Computed values

HSE06 hybrid DFT gives ordered Zn0.2Cd0.8S0.2Se0.2Te0.6 (Cm, no. 8) a volume per atom of 30.4 Å^3/atom.
r2SCAN50 gives NaCaBi (F-43m, no. 216) a calculated bandgap of 3.43 eV.
GGA-PBEsol gives Cs4TlCl5 (I4, no. 79) (uniaxially strained by +2.4% along [100], zero transverse strain) a static dielectric constant of 11.4.
LDA (VWN) gives 2H-molybdenum ditelluride (P6_3/mmc, no. 194) (under biaxial strain of +1% in the (0001) plane) a calculated bandgap of 0.70 eV. Experiment gives unstrained MoTe2 (2H, P63/mmc) a band gap of 1.0 eV (indirect, bulk).
rVV10 gives MoInOCl4 (C2, no. 5) a net magnetic moment μ of 0.14 Bohr magnetons per atom.
PET-OMAD-S (machine-learned potential) gives Si4C3Ge (I-42m, no. 121) (under 5 GPa pressure) a volume per atom of 12.1 Å^3/atom.
DFT-LDA gives K2ZnCdSTe2 (Cm, no. 8) a heat of formation of -0.82 eV/atom.
SCAN predicts that SrMg4Ge3 (P4/mmm, no. 123) has a density of states within about 0.2 eV of the Fermi energy of 0.126 states/eV per atom.
GW (G0W0 from r2SCAN) predicts that kesterite CZTSe (I-4, no. 82) (under 1.5 GPa pressure) has a calculated lowest direct bandgap of 0.295 eV. As measured, Cu2ZnSnSe4 (I-4) at ambient pressure has a band gap of 1.0 eV.
r2SCAN meta-GGA gives HfSn3Zr4N2 (Fmmm) (on the lattice of HfTi3Zr4N2) a lowest optical phonon frequency at Γ (imaginary shown as negative) of -49.13 cm-1.
MACE-MPA-0 (machine-learned potential) predicts that TaW5Rh2 (P-4m2) has a stiffness matrix element C44 of 84.40 GPa, a ν_VRH of 0.350, a longitudinal wave speed cL in a polycrystal of 5.138 km/s, an isotropic aggregate VS of 2.465 km/s and a Debye temperature derived from elastic moduli of 330.2 K.
MACE-MPA-0 (machine-learned potential) gives LaYMn2Fe2P4 (C222, no. 21) a lowest optical phonon frequency at Γ (imaginary shown as negative) of 95.00 cm-1.